Simulation summary

| crystal | space group | functional | remark | volume [Å^3/atom] | experimental value |
|---|---|---|---|---|---|
| CaRuO3 | P6322 | HSEsol | - | 12.9 | CaRuO3 (Pnma): volume = 11.29 Å³/atom (diffraction) |
| LaYMg2Cd4 | P4/mmm, tetragonal | GGA-PBEsol | - | 23.5 | - |
| ordered Zr0.5Ti1.5Ni2InSb | C2, monoclinic | PET-OMat-S (machine-learned potential) | - | 18.0 | - |
| LaFeCoB2 | I-4m2, tetragonal | HSEsol | - | 13.0 | - |
| Ca5Pt2 | C2/c, monoclinic | SevenNet-l3i5 (machine-learned potential) | - | 29.4 | - |
| ordered NaBa0.5Sr0.5BO3 | Cm, monoclinic | GGA-PBEsol | - | 12.8 | - |
| PuOF | P4/nmm, tetragonal | SevenNet-l3i5 (machine-learned potential) | - | 15.1 | - |
| Sr2CoMoO6 | I4/m | GGA-PBEsol | - | 12.0 | - |
| VW3Pd2 | P4mm, tetragonal | HSE06 hybrid DFT | - | 15.0 | - |
| YSnSi | Fdd2, orthorhombic | HISS | - | 23.8 | - |
| Zr3S2Te2Se2 | P1 | r2SCAN+D3(BJ) | - | 27.0 | - |
| RuCoRh | Pmm2, orthorhombic | GGA-PBEsol | - | 12.5 | - |
| InAl2PSb2 | Imm2 | r2SCAN meta-GGA | - | 27.9 | - |
| RbNa2As | Pmmn, orthorhombic | HSE06 hybrid DFT | - | 31.8 | - |
| In4GaP5 | I-4m2 | HSE06 hybrid DFT | - | 24.6 | - |
| ordered Cs0.5K1.5TeCl4I2 | P-4m2, tetragonal | GGA-PBEsol | - | 34.1 | - |
| Zr5SeS3 | Cm | r2SCAN meta-GGA | - | 20.9 | - |
| Hf3Co6B3Si2Ge | Fmm2, orthorhombic | GGA-PBEsol | doubtful: it relaxed to a cell whose proportions differ from the given one's by over 8% | 11.5 | - |
| TaPd5Ag2 | Fmmm, orthorhombic | MACE-MPA-0 (machine-learned potential) | - | 16.1 | - |
| WSO2 | P4/mmm | r2SCAN meta-GGA | - | 17.0 | - |
| SrMg6Al2 | P4/mmm, tetragonal | GGA-PBEsol | - | 24.0 | - |
| Zr4VCN4 | I4mm, tetragonal | SevenNet-l3i5 (machine-learned potential) | - | 11.9 | - |
| Cs3NbPo4 | I-43m, cubic | r2SCAN meta-GGA | - | 51.7 | - |
| SrMg2Ag4 | I4/mmm, tetragonal | PET-OMAD-S (machine-learned potential) | - | 20.6 | - |
| Ba4O3 | P-43m, cubic | MACE-MPA-0 (machine-learned potential) | - | 32.8 | - |
| BaRh3Ge2 | P6/mmm, hexagonal | optB88-vdW | - | 19.2 | - |
| NbRh | P4/mmm, tetragonal | PET-OMAD-S (machine-learned potential) | - | 15.3 | volume = 15.38 Å³/atom (diffraction) |
| NaLiBeGeSe4 | I-4 | HSE03 | - | 23.2 | - |
| BaNd2CoO5 | Immm | PET-OMat-S (machine-learned potential) | - | 15.3 | volume = 14.87 Å³/atom (diffraction) |
| Zr2B | C2/m, monoclinic | GGA-PBEsol | - | 16.4 | - |
| SrCaPd2P2 | Pmm2 | HSE06 hybrid DFT | - | 21.0 | - |
| In2Al4AsPSb4 | Cm, monoclinic | HSE06 hybrid DFT | - | 28.4 | - |